First-principles data

formula & space group & system & measured & functional & result \\
\hline
CrTiCN & Cm, monoclinic & - & - & PBEsol & enthalpy of formation -0.86 eV atom⁻¹ \\
VSi & Amm2, orthorhombic & +1% uniaxial strain along [001] & - & PBE & a-axis lattice constant 3.886 angstrom; cell length b 2.968 angstrom; c-axis lattice parameter 4.596 angstrom; ρ$_{calc}$ 4.952 g/cm³; mean distance to the closest neighbouring atom 2.533 angstrom; min. Si–1NN distance 2.533 angstrom \\
PtPdTe$_{2}$S$_{2}$ & P2/m, monoclinic & - & - & PET-OMat-S (machine-learned potential) & enthalpy of formation -0.32 eV atom⁻¹ \\
Cs$_{4}$DyV$_{3}$S$_{9}$ & R3, rhombohedral & - & - & PBE & atomic volume 29.3 Å^3/atom \\
fcc Pt & - & at 15 GPa & Pt (Fm-3m) at ambient pressure: volume 15.08 Å³/atom (diffraction) & PET-OMAD-S (machine-learned potential) & atomic volume 14.3 Å^3/atom \\
WS$_{2}$ & P6$_{3}$/mmc, hexagonal & -1% biaxial strain in the (0001) plane & WS2 (P63/mmc): band gap 1.3 eV (single crystal, p-type) & PBE+D3(BJ) & calculated VBM–CBM gap 0.90 eV \\
GeBi$_{2}$S$_{2}$Te$_{2}$ & I$\bar{4}$m2, tetragonal & - & - & WC & calculated VBM–CBM gap 0.00 eV \\
rhombohedral lanthanum chromium oxide & - & +1.5% uniaxial strain along [0001] & - & PBEsol & mean strain normal to the load axis -0.433 % \\
PdPtGe & Amm2, orthorhombic & +5.4% shear strain between [010] and [001] & - & PBEsol & DOS within ~0.2 eV of E$_{F}$ 0.229 states/eV per atom; energy difference ΔE with respect to the unstrained lattice 4.972 meV/atom; shear stress τ 2.067 GPa \\
TaNbN2 & Imm2 & Imm2 order with 75% unlike pairs & - & PET-OMat-S (machine-learned potential) & atomic volume 11.0 Å^3/atom \\
4H-ZnSe & P6$_{3}$mc, hexagonal & +2.4% biaxial strain in the (0001) plane & - & PBEsol & wavenumber of the lowest-lying optical phonon at the Brillouin zone centre (negative if imaginary) 39.73 cm^-1 \\
GeSi$_{2}$ & I$\bar{4}$m2, tetragonal & -1% biaxial strain in the (001) plane & - & PBEsol & energy difference ΔE with respect to the unstrained lattice 2.120 meV/atom; mean in-plane stress (negative in compression) -1.616 GPa \\